Calculated properties

At the r²SCAN level, rhombohedral magnesium lead tin sulfide (MgPb3SnS5) in R3m, No. 160 (uniaxial strain ε = -1.2% along [0001]) shows an energy relative to the unstrained structure of 0.742 meV atom⁻¹ and a uniaxial normal stress (compression negative) of -0.798 GPa.

According to PBEsol+U, brannerite-type MnV2O6 in C2/m, No. 12 has a net magnetic moment μ of 0.6 μB per atom.

According to rVV10, orthorhombic indium gallium sulfide (InGaS3) in Cmc21, No. 36 has a volume per atom of 23 Å3/atom.

At the TASK level, Lu2TeSeH2 in P-6m2 shows a calculated band gap of 2.6 eV.

At the GGA-PBEsol level, monoclinic FeCo4Pd intermetallic in P2/m, No. 10 shows a B_0 of 223 GPa.

At the SevenNet-0 (machine-learned potential) level, cubic CuLi intermetallic in Pm-3m, No. 221 (lattice parameters set to PdLi values) (remark: without LO-TO splitting) shows a highest phonon wavenumber at q = 0 (without LO–TO splitting) of 243 1/cm.

At the HSE level, rhombohedral ordered In0.4Ga0.6As0.8Sb0.2 in R3m, No. 160 (-1% biaxial strain parallel to (0001)) shows a calculated band gap of 0.0 eV.

At the PET-MAD-S 1.6 (machine-learned potential) level, rutile SnO2 in P42/mnm (+1.5% biaxial strain in the (100) plane) shows a volume per atom of 12 Å3/atom. As measured, unstrained SnO2 (P42/mnm) has a volume of 11.92 Å³/atom (diffraction).

According to r²SCAN, tetragonal TiNb2Mn3 intermetallic in P4/mmm, No. 123 (uniaxial strain ε = +0.5% along [100]) has a net magnetic moment μ of 0.1 μB per atom.

At the SevenNet-l3i5 (machine-learned potential) level, Na2CuAs in Cmcm (+2% uniaxial strain along [001]) shows a lowest q = 0 optical phonon frequency ν_opt (minus sign if imaginary) of 85.69 1/cm.

At the GGA-PBEsol level, orthorhombic beryllium zinc sulfide (BeZnS2) in Pmn21, No. 31 (remark: without LO-TO splitting) shows a highest phonon wavenumber at q = 0 (without LO–TO splitting) of 590 1/cm.

According to TASK, orthorhombic CaZn4SeTe4 in Imm2, No. 44 has a calculated minimum direct energy gap of 2.501 eV.

According to GGA-PBEsol, NbAuAl in P-6m2 has an ab-plane ρ × λ of 14.49 10⁻¹⁶ Ω m² and a c-axis resistivity scaling figure of merit (ρ_0λ) of 18.65 10⁻¹⁶ Ω m².

At the r²SCAN level, monoclinic titanium sulfide (Ti2S3) in C2/m, No. 12 (lattice parameters set to Sc2S3 values) shows a calculated band gap of 0.0 eV.

According to GGA-PBEsol, monoclinic TlAsF4 in C2, No. 5 has a ΔE_f of -2.0 eV/atom.

At the PET-OMAD-S (machine-learned potential) level, rhombohedral lanthanum titanium oxide (La4Ti3O12) in R-3, No. 148 (+2.25% biaxial strain parallel to (0001)) (remark: doubtful: the cells may differ in a second way, such as a distortion that only some of them made, so their differences needn't come from the stated change) shows a volume per atom of 13 Å3/atom. As measured, unstrained La4Ti3O12 (R-3) has a volume of 12.33 Å³/atom (diffraction).

According to PET-OMat-S (machine-learned potential), trigonal ordered Cd0.75Mg0.25Se0.5Te0.5 in P3m1, No. 156 has a ΔE_f of -0.6 eV/atom.

At the GGA-PBEsol level, trigonal hafnium zirconium oxide (HfZrO) in P3m1, No. 156 (+3.6% shear deformation between [0001] and [1-100]) shows a resistivity ρ at 300 K of 25 μΩ·cm.

According to DD-r2SCANH, tetragonal barium sulfide (BaS2) in I4/mcm, No. 140 (+0.5% biaxial strain parallel to (001)) has a calculated minimum direct energy gap of 3.243 eV.

At the r²SCAN level, cubic rubidium lithium scandium fluoride (Rb2LiScF6) in Fm-3m, No. 225 shows a static relative permittivity of 9.

According to LDA, trigonal hafnium ruthenium iodide (HfRuI6) in P-31m, No. 162 (-1.5% biaxial strain parallel to (0001)) has a lowest q = 0 optical phonon frequency ν_opt (minus sign if imaginary) of -49.61 1/cm.

According to HISS, orthorhombic Ta2PtPd intermetallic in Cmmm, No. 65 has a density of electronic states g(E) within roughly 0.2 eV on either side of the Fermi level of 0.456 states/eV per atom and a Fermi-surface average of v_F of 6.936 10⁵ m/s.

According to HSE, monoclinic strontium yttrium scandium telluride (SrYScTe4) in P2/m, No. 10 ((001)-plane biaxial strain: +2.4%, cell clamped out of plane) has a mean nearest-neighbour distance of 3.056 angstrom, a minimum first-shell coordination distance d_min of Y of 3.061 angstrom and a maximum first-shell Y–neighbour separation r_max of 3.117 angstrom.

According to r²SCAN, tetragonal Rh3Sn intermetallic in I4/mmm, No. 139 has a volume per atom of 15 Å3/atom.